Computed values

r2SCAN run on trigonal bismuth trifluoride [P-3c1] finished: calculated minimum direct energy gap = 6.000 eV
LDA run on orthorhombic Ga₅N₂P₂As (100) surface [Imm2], 3.6 Å film finished: calculated minimum direct energy gap = 0.407 eV
PBEsol run on tetragonal indium phosphide [P4₂/mnm] finished: calculated minimum direct energy gap = 0.714 eV [expt.: InP (sphalerite, F-43m): band gap 1.35 eV (at Γ)]
HSE06 run on K2MgGeS4 [I-42m], (100) surface, 7.6 Å film finished: calculated minimum direct energy gap = 4.156 eV
PBEsol run on orthorhombic Ga₃NP₂ [Imm2] finished: calculated minimum direct energy gap = 0.279 eV
PBEsol run on trigonal ZnBi₂O₆ (10-11) surface [P-31m], 9.7 Å film finished: calculated minimum direct energy gap = 0.183 eV [expt.: bulk ZnBi2O6 (P42/mnm): optical gap 1.53 eV (diffuse reflectance)]
HSE06+D3(BJ) run on Sb2Se3 [P21/c], sheet, 2 layers finished: calculated minimum direct energy gap = 1.721 eV [expt.: bulk Sb2Se3 (orthorhombic, Pnma): smallest direct gap 1.17 eV (298 K)]
r2SCAN run on monoclinic CdHgZnSe₃ (010) surface [Cm], 10.5 Å film finished: calculated minimum direct energy gap = 1.355 eV
HSE03 run on tetragonal Cd₅Se₄Te (100) surface [I-4], 19.5 Å film finished: calculated minimum direct energy gap = 1.264 eV [expt.: CdSe0.8Te0.2 (alloy, P63mc): band gap 1.56 eV (film, optical absorption)]
HSE06 run on Ag2HgGeS3Se [Cm], (010) surface, 11.9 Å film finished: calculated minimum direct energy gap = 1.822 eV
HSE06 run on monoclinic Al₅As₂Sb₃ (010) surface [Cm], 4.2 Å film finished: calculated minimum direct energy gap = 2.361 eV
HISS run on SnGe4SSe4 [R3m] finished: calculated minimum direct energy gap = 0.804 eV
LDA run on Hf2SnSSe5 [Cm], sheet, 1 layer (remark: doubtful: the gap is so narrow that the bands may be crossed or inverted) finished: calculated minimum direct energy gap = 0.615 eV
HSE06 run on BeCdSe2 [Pmn21], (100) surface, 9.7 Å film finished: calculated minimum direct energy gap = 2.982 eV
HSE06 run on tetragonal CuAl₂AsSe₂ (100) surface [I-4m2], 3.9 Å film finished: calculated minimum direct energy gap = 1.824 eV
PBEsol run on orthorhombic Ti₂N₂O (010) surface [Cmc2₁], 12.0 Å film finished: calculated minimum direct energy gap = 2.069 eV
HSE06 run on monoclinic CsPdBr₃ (110) surface [C2/c], 6.3 Å film finished: calculated minimum direct energy gap = 2.442 eV
HISS run on TlCdBr3 [Pnma], (001) surface, 15.2 Å film finished: calculated minimum direct energy gap = 4.384 eV
HSE06+D3 run on trigonal cadmium iodide [P-3m1], nanosheet, 4 layers finished: calculated minimum direct energy gap = 3.469 eV [expt.: CdI2 (P63mc): smallest direct gap 3.8 eV (at an unstated temperature, by optical reflectivity, on a single crystal)]
r2SCAN run on orthorhombic CsAu₂P [Cmcm] finished: calculated minimum direct energy gap = 1.266 eV
HISS run on rhombohedral InAl₃PAs₃ (11-20) surface [R3m], 6.1 Å film finished: calculated minimum direct energy gap = 1.335 eV
HSE06 run on trigonal InAlSbAs (11-20) surface [P3m1], 17.3 Å film finished: calculated minimum direct energy gap = 1.185 eV
optPBE-vdW run on orthorhombic SrMgGe [Pnma] (remark: doubtful: the gap is so narrow that the bands may be crossed or inverted) finished: calculated minimum direct energy gap = 0.112 eV
PBEsol run on Rb₂NiS₂, (010) thin film, about 11 Å thick (on the ordered crystal's own axes), with O for the outermost S (remark: doubtful: the gap is so narrow that the bands may be crossed or inverted) finished: calculated minimum direct energy gap = 0.479 eV